DFT results

With HSE06+D3, we obtain for monoclinic HfO32Se15 (Cm, no. 8) a magnetic moment per atom of 0.00 μB/atom.
Calculations on orthorhombic ordered InAs0.25P0.75 (Amm2, no. 38) with r²SCAN+rVV10, with faces that a learned potential relaxed and DFT didn't yield a formation energy of a 5 nm nanoparticle from MLIP-relaxed slabs (no DFT relaxation) of -0.169 eV/atom.
Calculations on the tetragonal MoNi4 (231) surface (I4/m, no. 87) (NM calculation) with r2SCAN yield a work function φ of 4.82 eV.
Calculations on SrSmAlO4 (I4mm) with r²SCAN+rVV10, averaged at 300 K yield a mean hole effective mass mh* of 1.35 m_0.
With the study of adsorption in HSE06+D4 (starting from r²SCAN's structures), we obtain for the cubic NbO (100) surface (Pm-3m, no. 221) (slab: large) an E_ads of OH (HSE06+D4) of -1.63 eV.
Calculations on orthorhombic O4SrTlV (P2_12_12_1, no. 19) with r2SCAN yield a formation enthalpy of -2.59 eV/atom.
With r2SCAN, we obtain for the (110) surface of PtPb2 (I4/mcm) a work function φ of 3.88 eV.
With r2SCAN, we obtain for cubic NiSc4Zn (F-43m, no. 216) a formation enthalpy of -0.31 eV/atom.
Calculations on orthorhombic BaO4PRb (Pnma, no. 62) with r²SCAN+rVV10 yield a volume of 15.8 Å^3/atom.
Calculations on the monoclinic Cu5O18Te3Zn4 (310) surface (C2/c, no. 15) with r2SCAN yield an ionization energy of 5.93 eV.
Calculations on hexagonal GaMg7 (P-6m2, no. 187) with r2SCAN yield a compression modulus of 43 GPa.
With r2SCAN, we obtain for TiVTc2 (Fm-3m) a volume of 14.1 Å^3/atom.
Calculations on FeB-type BHf (Pnma, no. 62) with r²SCAN+rVV10 yield a compression modulus of 207 GPa.
Calculations on orthorhombic Mg2N3Ta (Cmc2_1, no. 36) with derived from a search for surface states (r²SCAN) yield a surface-to-bulk band gap ratio (semilocal DFT) of 96 %.
Calculations on Co2B (I4/mcm) with r²SCAN+rVV10 yield a site magnetic moment (max.) of 1.42 Bohr magnetons, a Js of 1.21 T, a magnitude of the spin polarization at the Fermi level of 47 % and an energy of the lowest non-ferromagnetic order relative to the ferromagnetic state of 46 meV per magnetic atom. In the lab, it shows an ordered moment of 0.81 μB (single crystal, for Co, magnetometry) and a saturation moment per atom of 0.5222 μB (single crystal, easy-axis spontaneous magnetization from Arrott-Belov plots).
With r2SCAN, we obtain for ε-FeSi-type NiSi a compression modulus of 204 GPa. As measured, it has a bulk modulus of 161 GPa (powder, diamond anvil cell XRD at room temperature).